Formula	Symmetry	Case	expt.	Functional	Remark	Result
1T-PtS2	P-3m1	-	band gap = 0.95 eV	HSE06	-	theoretical Eg 0.79 eV
chalcopyrite MgGeAs2	-	atoms: as cut	-	G0W0@r2SCAN	-	bandgap calculated with G0W0 1.59 eV
Ba2P2Se6	P21/c	-	-	r²SCAN	-	ΔHf -1.21 eV atom⁻¹
AlB2-type TiB2	P6/mmm	-	density = 4.5 g/cm³ (whisker), cohesive energy = 445 kcal/mol (derived from the formation enthalpy)	r²SCAN	-	ρ 4.52 g/cc; cohesive energy (E_coh) 6.80 eV atom⁻¹; density of states at the Fermi energy 0.124 per eV per atom
cubic Hg3MgS4	P-43m	-	-	the study of doping limits (r2SCAN, against HSE06's band edges)	-	n-type Fermi-level pinning position below the conduction band edge -0.54 eV
LuFeCo2	R-3m	-	-	r²SCAN	-	net magnetization 1.24 Bohr magnetons per atom
orthorhombic C4N4Te	P212121	-	-	r2SCAN+rVV10	-	bulk elastic modulus 13 GPa
Bi3Te2S2	C2/m	-	-	r2SCAN+rVV10	-	net magnetization 0.00 Bohr magnetons per atom
(110) tetragonal Zn4Ir2Pr surface	P42/mnm	-	-	r²SCAN	on (110), next to Ir	r²SCAN co-adsorption energy of adjacent H2 fragments -1.00 eV
(10-11) trigonal IrRu2O6 surface	P321	-	-	r²SCAN	-	surface formation energy 1.60 J m-2
orthorhombic CdHg2Se3	Imm2	-	-	r²SCAN	-	bulk elastic modulus 50 GPa
(111) tetragonal NiYBC surface	P4/nmm	non-spin-polarized	-	r²SCAN	-	surface formation energy 1.58 J m-2
monoclinic ReHg7Cu16Si8Te24S8	Cm	-	-	r2SCAN+rVV10	-	theoretical Eg 0.00 eV
Sr3Ga2As4	C2/c	-	-	r²SCAN	-	volume per atom 27.1 Å^3/atom
bixbyite Sc2O3	-	non-spin-polarized	Sc2O3 (Ia-3): formation enthalpy = -455.4 kcal/mol (298 K)	HSE06	-	ΔHf -3.74 eV atom⁻¹
Cs2Mo4O13	P-1	-	-	r2SCAN+rVV10	-	bulk elastic modulus 31 GPa
rhombohedral CuBiP2Se6	R-3	-	CuBiP2Se6 (P-31c): volume = 24.57 Å³/atom (293 K, diffraction)	r2SCAN+rVV10	-	volume per atom 25.2 Å^3/atom
SrCa2O3	P-3m1	interstitial Zn	-	the study of a defect (r2SCAN, against HSE06's band edges)	-	energy of formation of the defect with the Fermi energy at the gap centre, in the growth limit that favours it 2.85 eV; energy to form the interstitial from its elemental reservoir at a mid-gap Fermi level 2.82 eV
InTi2N MAX phase	-	P in an interstitial position (P_i)	-	r²SCAN	-	change in total magnetic moment of the cell on adding one P atom 0.00 Bohr magnetons
monoclinic Bi3SbTe6	Cm	-	-	r2SCAN+D4	-	sliding energy barrier 2.24 meV Å⁻²; interlayer sliding barrier (at the harder gap if there are two) 2.24 meV Å⁻²
half-Heusler SnRhTi	-	-	-	PBEsol	-	bulk elastic modulus 145 GPa
orthorhombic Ga2Ag4Sr	Cmmm	-	-	r2SCAN+rVV10	-	elongation of the equilibrium crystal shape 1; flatness of the equilibrium crystal shape 1.06; percentage area of the main crystallographic form in the equilibrium habit 26 %; weighted surface energy γ̄ (Wulff shape) 1.084 J m-2; formation energy of a 5 nm nanoparticle -0.063 eV atom⁻¹; sphericity of the Wulff shape 0.97
monoclinic ScCd2AgSe2S2	Cm	-	-	r2SCAN+rVV10	-	net magnetization 0.00 Bohr magnetons per atom
Fe3Pt4Ga	P4/mmm	(001) surface	-	r²SCAN	-	WF 4.18 eV
Ho2Pt2O7	Fd-3m	-	-	HSE06	4f levels left out	theoretical lowest direct bandgap 3.67 eV; theoretical SOC-corrected band gap 3.09 eV
tetragonal Ga2Sc3Ge3	I4cm	-	-	r²SCAN	-	net magnetization 0.00 Bohr magnetons per atom
monoclinic Mn3Ca8N8	C2/m	-	-	r²SCAN	-	net magnetization 0.05 Bohr magnetons per atom
rhombohedral Pt7NiN16	R-3	-	-	r²SCAN	-	net magnetization 0.00 Bohr magnetons per atom
monoclinic Rb2SiS3	C2/m	-	-	HSE06	-	ΔHf -1.23 eV atom⁻¹
triclinic CdGe15Si16S48	P1	-	-	r2SCAN+D4	-	bulk elastic modulus 19 GPa
CuSe2	Pa-3	-	CuSe2 (Pnnm): formation enthalpy = -39.31 kJ/mol, or -0.1358 eV/atom (powder, 298.15 K, EMF)	r²SCAN	-	ΔHf -0.13 eV atom⁻¹
monoclinic TaTiSbO6	Cc	-	-	HSE06	-	theoretical Eg 3.71 eV